Calculated properties

1. LaHfNbO6 [P-31c], +1% biaxial strain in the (0001) plane, other dimensions held: GGA-PBEsol calculated smallest direct gap 3.777 eV
2. LiSr2CuSb2 [P-6m2], constrained to the LiSr2CuAs2 lattice: HSE calculated smallest direct gap 0.951 eV
3. La2CuSi [Fm-3m]: r²SCAN volume 25.1 Å³ per atom
4. TiFe2Co2Au [Imm2]: PBEsol+DMFT largest lasting moment of a d shell in the paramagnet 1.846 μB, largest instantaneous moment of a d shell 2.366 μB
5. PbS2 [P63mc]: HSE06+D3(BJ) volume 22.7 Å³ per atom
6. wurtzite CdTe [P63mc], -0.5% uniaxial strain along [0001]: sX-LDA (remark: without LO-TO splitting) highest zone-center phonon frequency 150 cm⁻¹ [expt.: unstrained CdTe (F-43m): highest zone-centre phonon 141 cm⁻¹ (Raman scattering)]
7. Hf2MgN [Cmcm]: PET-OMat-S (machine-learned potential) (remark: without LO-TO splitting) highest zone-center phonon frequency 530 cm⁻¹
8. LaCoSi2 [Cmcm]: HSE12s net magnetic moment 0.47 μB per atom
9. In4P2AsSb [P3m1]: LDA formation energy -0.14 eV per atom
10. ordered Mg0.25Hg0.75S [I-42m]: r²SCAN (remark: doubtful) mean lattice thermal conductivity at 300 K 0.730 W/(m K), lattice thermal conductivity across the c axis at 300 K 0.749 W/(m K), lattice thermal conductivity along the c axis at 300 K 0.691 W/(m K), mean lattice thermal conductivity at 300 K with a single isotope of each element 0.733 W/(m K)
11. LuBiO4 [C2/c]: LDA hole mass (harmonic mean over directions) 3.036 m_e
12. TaHfRu6 [P4/mmm]: GGA-PBEsol lowest optical phonon at the zone centre (negative if imaginary) 92.19 cm⁻¹, resistivity from phonons at 300 K (in the basal plane) 20.40 μΩ cm, resistivity from phonons at 300 K (along c) 23.82 μΩ cm, electron-phonon coupling constant λ 1.014, electrons' mean free path at 300 K 3.104 nm
13. Ge6STe5 [C2/m]: GGA-PBEsol mean distance from the Ge site to its 6 nearest neighbours 2.909 Å
14. PdAg [Pm-3m]: OFR2 (remark: doubtful: the average over energy may be far from the value at the Fermi level itself, and can even change the other way) density of states within about 0.2 eV of the Fermi level 0.688 states/eV per atom
15. D019 Ni3In, +4.5% biaxial strain in (11-20), no Poisson relaxation: r²SCAN net magnetic moment 0.30 μB per atom
16. La2CuSi3 [P-6m2]: r²SCAN volume 21.5 Å³ per atom